Calculated properties

According to r²SCAN+rVV10, EuB2OF6 (space group P1) has a formation enthalpy of -3.37 eV per atom.
According to r²SCAN, WMnFe (space group No. 74) has a maximum local magnetic moment of 2.56 Bohr magnetons, a saturation magnetic polarisation Js of 0.00 T, an unsigned degree of spin polarisation at EF of 0.0 % and a ferromagnetic stabilization energy relative to the lowest competing magnetic order of -46 meV per magnetic atom.
At the GGA-PBE level, Rb2TiMoF6 (space group No. 225) shows a maximum local magnetic moment of 1.36 Bohr magnetons, a saturation magnetic polarisation Js of 0.00 T and an unsigned degree of spin polarisation at EF of 100 %.
According to r²SCAN, α-potassium bifluoride (space group No. 140) has a mean atomic volume of 13.2 Å³/atom. As measured, it has a volume of 13.68 Å³/atom (diffraction).